Calculated properties

## YP (yttrium phosphide) [Fm$\bar{3}$m, #225], on the lattice of LaP
DFT-PBEsol results
electronic DOS in a window of about ±0.2 eV centered on the Fermi energy: 0.090 states/eV per atom

## TiSiC2 [P-4m2]
revPBE results
electron band mass: 0.51 mₑ

## GaBO$_{3}$ (gallium borate) [R$\bar{3}$c, #167], on the lattice of LuBO3
DFT-PBEsol results
elastic stiffness constant C$_{11}$: -152.9 GPa
elastic stiffness constant C$_{12}$: 327.3 GPa
elastic stiffness constant C$_{13}$: -29.74 GPa
elastic stiffness constant C$_{33}$: 96.03 GPa
elastic stiffness constant C$_{44}$: -40.91 GPa

## AlCu$_{2}$Ni [P2/m, #10]
DFT-PBEsol results
transverse wave speed c$_{T}$ in a polycrystalline solid: 2.541 km s⁻¹
θ$_{D}$ from elastic constants: 375.7 K

## rock-salt strontium sulfide [Fm$\bar{3}$m, #225]
r²SCANh results
calculated band-gap energy: 3.42 eV
expt.: band gap = 4.1 eV

## akimotoite (magnesium metasilicate) [R$\bar{3}$, #148], at 6 GPa
DFT-PBE results
remark: doubtful
m$_{h}$* (harmonic average over directions): 2.401 mₑ

## 4H-Au [P63/mmc]
PET-OMat-S (machine-learned potential) results
elastic stiffness constant C$_{44}$: 9.33 GPa
Poisson's ratio (Hill): 0.464
longitudinal wave speed c$_{L}$ in a polycrystal: 2.825 km s⁻¹
transverse wave speed c$_{T}$ in a polycrystalline solid: 0.736 km s⁻¹
θ$_{D}$ from elastic constants: 95.54 K
expt.: Au (Fm-3m): longitudinal speed of sound = 3104 m/s, Debye temperature = 175 K (from electrical resistivity); Au (phase not stated): Poisson's ratio = 0.42 (rolled, annealed), transverse speed of sound = 1.2 km/s (293 K, isotropic solid)

## C$_{2}$SiZr [R3m, #160]
DFT-PBEsol results
E$_{f}$: 0.03 eV per atom

## NbSiAs [P4/nmm], at 6 GPa
PET-OMat-S (machine-learned potential) results
volume: 15.8 A^3/atom
expt.: NbSiAs (P4/nmm) at ambient pressure: volume = 16.04 Å³/atom (diffraction)

## NaN$_{3}$ (sodium azide) [R$\bar{3}$m, #166], +0.8% biaxial strain in the (0001) plane
DFT-PBEsol results
strain energy: 0.043 meV/atom
mean biaxial stress (tension positive): 0.291 GPa

## KNa2Sb [Fm-3m]
DFT-PBEsol results
length of lattice vector a: 7.686 angstrom
volumetric mass density: 3.025 g/cm^3
mean NN distance: 3.328 angstrom
shortest K nearest-neighbour distance: 3.328 angstrom
first-shell K bond distance (max.): 3.328 angstrom
expt.: a = 7.724 Å (X-ray diffraction)

## wolframite indium tantalate [P2/c, #13]
DFT (LDA) results
m$_{h}$* (harmonic average over directions): 1.891 mₑ

## Ga$_{2}$Re [P6$_{3}$/mmc, #194]
PET-OMat-S (machine-learned potential) results
E$_{f}$: 0.30 eV per atom

## BaPbSe2 [P4/mmm]
DFT-PBE results
volume: 33.6 A^3/atom

## CaSiF6 [Fm-3m, No. 225]
DFT (r2SCAN) results
volume: 15.3 A^3/atom

## NTiW [P3m1, #156]
DFT-PBEsol results
directionally averaged resistivity–mean free path product: 10.08 10⁻¹⁶ Ω m²
basal-plane resistivity scaling figure of merit (ρ$_{0λ}$): 10.40 10⁻¹⁶ Ω m²
ρ$_{0}$ × λ (∥ c): 9.499 10⁻¹⁶ Ω m²
Poisson's ratio (Hill): 0.276
longitudinal wave speed c$_{L}$ in a polycrystal: 6.394 km s⁻¹
transverse wave speed c$_{T}$ in a polycrystalline solid: 3.557 km s⁻¹